the study of doping limits (r2SCAN+rVV10, against HSE06's band edges) predicts that TeO3 in Fd-3m has a n-type doping limit below the conduction-band bottom of -2.89 eV.
r²SCAN predicts that Ir1 La2 Ni2 in C2/m has a volume of 20.7 Å³ per atom.
r²SCAN gives S4 Tl4 Zr1 in P-421c a volume of 31.9 Å³ per atom. When S4 Tl4 Zr1 (P-1) is measured, the volume is 26.31 Å³/atom (296 K, diffraction).
r²SCAN gives Cu3 Ni1 Sc2 in R-3m a shear modulus of 54 GPa and a Young's modulus of 143 GPa.
r2SCAN+rVV10 gives the (001) surface of Cs2MgCl4 in I4/mmm an ionization potential of 6.10 eV.
r²SCAN gives S18 Zn19(10-10) surface in P3m1 (remark: may be polar) a surface energy of 0.88 J/m².
PET-MAD predicts that ordered HfSb0.5As0.5 in P63/mmc (temperature: 1800) has a difference between the largest and the smallest expansion along the cell's axes, from 300 K to 1800 K, in dynamics under a universal potential of 3.4 10⁻⁶/K.
HSE06 with spin-orbit coupling where it matters, averaged at 300 K, over all directions gives Be3 Se4 Zn1 in C2 a mean hole mass in HSE06 of 0.60 mₑ.
r²SCAN predicts that Ni3 Pd3 Zr2 in P3m1 has a formation energy of -0.60 eV per atom.
r²SCAN gives Cu3 Nd4 Sb8(1 1 3) surface in P-42m a surface energy of 0.82 J/m².
HSE06 gives Bi1 Mg3 N1 in P63/mmc a calculated least direct gap of 0.09 eV and a calculated band gap with spin-orbit coupling of 0.00 eV.
r²SCAN gives B1 Sb2 Ti3 Zr3 in P-62m a formation energy of -0.71 eV per atom.
r²SCAN gives rubidium dititanate (Rb2Ti2O5) in C2/m a formation energy of -2.87 eV per atom.
r2SCAN+rVV10 gives EuZnIn12Se7S7 in P3 a volume of 30.9 Å³ per atom.
HSE06 predicts that Hf9 Mg6 N16 in I-42m has a formation energy of -1.56 eV per atom.
r2SCAN+rVV10 predicts that the (001) surface of Cs3CaSn2Br9 in Ima2 has a surface energy of 0.24 J/m².
r²SCAN gives As2 S7 Sr10(1 2 -1) surface in P21/c (remark: perhaps lowered by a distortion) a surface energy of 0.68 J/m².
r²SCAN predicts that H6 K2 Li1 Y1 in Fm-3m has a bulk modulus of 22 GPa.
r²SCAN predicts that As3 Mn1 in Im-3 has a largest atomic moment of 3.55 μB, a magnetisation of 0.00 T, a size of the spin polarisation at Fermi level of 0.00 % and a lead of parallel spins over the best other order of -20 meV per magnetic atom.
r²SCAN gives F1 La2 N1 in I41/amd a density of 7.12 g/cm³, a cohesive energy of 5.56 eV/atom and a states at Fermi level of 0.539 per eV per atom.
DD-RSH-CAM with spin-orbit coupling predicts that SrMg2Ga2N4 in P4/m has a calculated excess of the least direct gap over the band gap by DD-RSH-CAM of 0.00 eV.
r²SCAN predicts that Al1 Fe3 Sc2 in P63/mmc has a density of 5.15 g/cm³, an energy above competing phases of 10 meV/atom, a cohesive energy of 4.53 eV/atom and a states at Fermi level of 0.67 per eV per atom.
r2SCAN+rVV10 gives Nb4 Se8 Y1 in P63/mmc a formation energy of -1.27 eV per atom.
r²SCAN gives Cu3 O6 Ta1 Zn2(0 1 0) surface in C2/m a surface energy of 0.67 J/m².
r2SCAN+U predicts that F1 H3 Ni4 O5 in P2/m has a net magnetic moment of 0.15 μB per atom.
r²SCAN predicts that As11 Zr10 in P-6m2 has a mean surface energy of the equilibrium shape of 0.45 J/m², a share of the equilibrium shape on its main form of face of 73 %, a flatness of the equilibrium shape of 5.05, an elongation of the equilibrium shape of 1, a sphericity of the equilibrium shape of 0.60 and a formation energy of a 5 nm particle of -1.107 eV per atom.
r²SCAN gives F13 Nb2 Sc2 in P-1 a density of 3.66 g/cm³, an energy above competing phases of 40 meV/atom and a cohesive energy of 5.55 eV/atom.
HSE06 predicts that Hf1 O7 Ta2 in Cm has a calculated least direct gap of 4.62 eV.
r²SCAN predicts that Be2GeSiAs4 in I-4 has a bulk modulus of 72 GPa.
r2SCANh gives tetragonal lithium manganese(III) oxide in I41/amd a calculated least direct gap of 2.79 eV, a density of 4.28 g/cm³ and an energy above competing phases of 13 meV/atom. In the lab, LiMnO2 (orthorhombic, Pmmn) shows a density of 4.2 g/cm³.
r²SCAN gives NaLaHf2S6 in C2/m a calculated least direct gap of 2.44 eV.
r2SCAN+rVV10 gives Ca3BiI3 in P21/m a density of 4.48 g/cm³, an energy above competing phases of 13 meV/atom and a cohesive energy of 3.52 eV/atom.